First-principles data

PBE+D3 gives monoclinic zinc metasilicate (#8) a calculated VBM–CBM gap of 1.06 eV.

hybrid DFT (HSE06) predicts that rhombohedral lanthanum aluminium oxide has a calculated VBM–CBM gap of 5.55 eV. As measured, it has a band gap of 5.6 eV (perovskite).

DFT-PBEsol gives rhombohedral lithium metaniobate (#160) a calculated VBM–CBM gap of 2.68 eV. As measured, LiNbO3 (R3c) has a band gap of 3.97 eV (optical absorption edge).

PW91 predicts that a (010) slab of monoclinic VMoGe4 (#11) (6.9 Å film) has a calculated VBM–CBM gap of 0.00 eV.

DFT (LDA) predicts that Ga3As2Bi (I-4m2) has a calculated VBM–CBM gap of 0.00 eV.

DFT-PBE predicts that orthorhombic titanium(IV) oxide (#62) has a calculated VBM–CBM gap of 2.97 eV. In the lab, TiO2 (anatase, I41/amd) shows a band gap of 3.2 eV (bulk value).

DFT (r2SCAN) predicts that a (100) slab of tetragonal PdAu3 (#139) (8.1 Å film) has a calculated VBM–CBM gap of 0.00 eV.

DFT-PBEsol predicts that rhombohedral CuCdHf2O6 (#146) has a calculated VBM–CBM gap of 0.00 eV.

DFT-PBEsol gives the (010) surface of RhWO2S2 (Cmmm) (16.0 Å film) a calculated VBM–CBM gap of 0.00 eV.

DFT (LDA) gives a (001) slab of tetragonal Zr2Ag (#139) (18.2 Å film) a calculated VBM–CBM gap of 0.00 eV.

DFT (LDA) gives beta-indium(II) selenide (#194) a calculated VBM–CBM gap of 0.28 eV. When it is measured, the band gap is 1.34 eV (12 K, photoluminescence).

HSE06@PBE predicts that orthorhombic ordered Cd0.25Mg0.75S0.5Se0.5 (#35) has a calculated VBM–CBM gap of 3.13 eV.

DFT (LDA) gives rhombohedral ordered Ge0.75Si0.25 (#160) a calculated VBM–CBM gap of 0.26 eV.

SCAN predicts that monoclinic ScInGaAlS6 (#8) has a calculated VBM–CBM gap of 1.79 eV.

DFT-PBE predicts that a sheet of MoW3Se6Te2 has a calculated VBM–CBM gap of 1.33 eV.

DFT-PBE gives a freestanding sheet of ordered MoSe0.5S0.5Te a calculated VBM–CBM gap of 1.17 eV.

HSE06@PBE gives InGaSe2 (R3m) (remark: doubtful: the step to a band edge, which was taken from another method's bands, may not hold here) a calculated VBM–CBM gap of 0.74 eV.

DFT-PBE predicts that a (110) slab of cubic indium mononitride (5.4 Å film) has a calculated VBM–CBM gap of 0.59 eV. Experiment gives bulk InN (zincblende, F-43m) a band gap of 0.61 eV (direct).

DFT (LDA) gives tetragonal CoRh (#123) a calculated VBM–CBM gap of 0.00 eV.

DFT (LDA) predicts that a (110) slab of orthorhombic ZrGeSi (#22) (4.4 Å film) has a calculated VBM–CBM gap of 0.00 eV.

hybrid DFT (HSE06) predicts that trigonal ordered GaAs0.5Sb0.5 (#156) has a calculated VBM–CBM gap of 0.00 eV. Experiment gives GaAs0.5Sb0.5 (alloy, F-43m) a band gap of 0.81 eV.

DFT-PBEsol predicts that the (010) surface of Ga4P2AsSb (Cm) (4.0 Å film) has a calculated VBM–CBM gap of 1.52 eV.

DFT (LDA) predicts that a (11-20) slab of TiP-type zirconium monoarsenide (9.5 Å film) has a calculated VBM–CBM gap of 0.00 eV. In the lab, bulk ZrAs (P63/mmc) shows a band gap of 0 eV (metallic, no gap).

r2SCAN+D4 gives a freestanding sheet of ordered InTe0.5Se0.5 a calculated VBM–CBM gap of 1.77 eV.

B3LYP gives orthorhombic ordered Sc0.625In0.375N (#35) a calculated VBM–CBM gap of 2.99 eV.

DFT (LDA) gives Al6N3AsP2 (P31m) a calculated VBM–CBM gap of 0.00 eV.

hybrid DFT (HSE06) gives HfZrSn2Se8 (C2) a calculated VBM–CBM gap of 1.67 eV.

WC gives a (110) slab of chalcopyrite copper gallium ditelluride (6.4 Å film) a calculated VBM–CBM gap of 0.27 eV. Measurements on bulk CuGaTe2 (I-42d) find a band gap of 1.2 eV.

DFT (LDA) predicts that a (110) slab of B2 nickel monoaluminide (#221) (16.2 Å film) has a calculated VBM–CBM gap of 0.00 eV. As measured, bulk NiAl (CsCl structure, Pm-3m) has a band gap of 0 eV (metallic, no gap).

SCAN predicts that a (100) slab of monoclinic GeSi2N4 (#11) (13.5 Å film) has a calculated VBM–CBM gap of 1.42 eV.

r2SCAN+rVV10 predicts that a freestanding sheet of hexagonal WSeTe (#186) (3 layers) has a calculated VBM–CBM gap of 0.25 eV.

DFT-PBE gives a (010) slab of marcasite-type ruthenium ditelluride (12.8 Å film) (remark: doubtful: so small a gap may close between the k-points) a calculated VBM–CBM gap of 0.02 eV. In the lab, bulk RuTe2 (phase not stated) shows a band gap of 0.25 eV (thermal gap).